DFT results

We ran r²SCAN on TiTa3B8 [P6/mmm] and found that its bulk elastic modulus is 304 GPa.

When Ga3Si6P3N16 [P1] is calculated with r²SCAN, the V/N is 10.7 Å3/atom.

We ran r²SCAN on MgAl3GeN5 [P21] and found that its magnetic moment per atom is 0.00 μB per atom.

We ran r²SCAN on the (10-10) face of LiCaCuSiS4 [P3_1] and found that its E_surf is 0.44 J m⁻².

When ZnAlSbTe [Pmm2] is calculated with r2SCAN+rVV10, the formation enthalpy is -0.34 eV/atom.

When LiGaSiAs2Te [Cc] is calculated with r2SCAN+rVV10, the D_calc is 4.40 g/cm3, the E_compound − E_competing phases is 71 meV atom⁻¹ and the cohesive energy is 3.44 eV/atom.

We ran r²SCAN on YMgCo4 [F-43m] and found that its site magnetic moment (max.) is 1.72 μ_B, its saturation magnetization is 0.75 T, its modulus of the electron spin polarization P(EF) is 65 % and its ferromagnetic stabilization energy relative to the lowest competing magnetic order is 64 meV per magnetic atom. As measured, it has an ordered moment of 1 μB (for Co, spontaneous magnetization per Co atom).

We ran r²SCAN on the (110) surface of LaInBi2 [P21/m] and found that its E_surf is 0.57 J m⁻².

We ran PBEsol, with HSE06's band energies on Ga2AlP3 [P6_3mc] (carriers: holes) and found that its μh (best axis, full matrix elements) is 190 cm²/(V s), its basal-plane hole mobility (tetragonal, trigonal or hexagonal crystal) is 190 cm²/(V s), its hole mobility parallel to the c axis of a uniaxial crystal is 120 cm²/(V s), its μ(m*_DOS/m0)^(3/2) for holes is 110 cm²/(V s), its hole momentum relaxation time is 78 fs and its p-type Seebeck coefficient magnitude predicted by that model for 10¹⁸ carriers/cm³ is 430 μV K⁻¹.

When La7Te8 [Fm-3m] is calculated with linear response in r2SCAN, the λep (r2SCAN) is 0.29.

We ran r²SCAN on the (01-1) surface of Al6TeO12 [P-1] and found that its VBM depth below vacuum is 6.72 eV.

We ran r²SCAN on Zr2TiO6 [P2_1/c] and found that its pressure coefficient of the mean refractive index is 2.15 10⁻³ per GPa, its stress-optical constant C_max is 9.37 per TPa, its maximum acousto-optical figure of merit n⁶p²/(ρv³) for longitudinal sound waves is 2.43 10⁻¹⁵ s³/kg and its Brillouin figure (n⁷p²/ρv)_max is 272.5 10⁻⁹ m² s/kg.

When BaNb3O6 [P-62m] is calculated with GGA-PBEsol, the bulk elastic modulus is 126 GPa.

When ordered BeTe0.8S0.2 [I-4] (carriers: holes) is calculated with PBEsol, with the gap widened to HSE06's, the electronic dielectric constant with a scissor shift to the HSE06 band gap is 6.5 and the static permittivity εs (HSE06-corrected band gap) is 7.9.

When NiPt3O6 [Cmmm] is calculated with r2SCAN+U, the bulk elastic modulus is 222 GPa.

We ran Meep, on r2SCAN with the gap of HSE06 on NiO2 [C2/m] (gap: HSE06, wavelength: 365, period: 100, width: 30, height: 200) and found that its wire-grid extinction ratio (ER) at λ = 365 nm is 63.6 dB and its wire grid polarizer transmission (365 nm) is 52 %.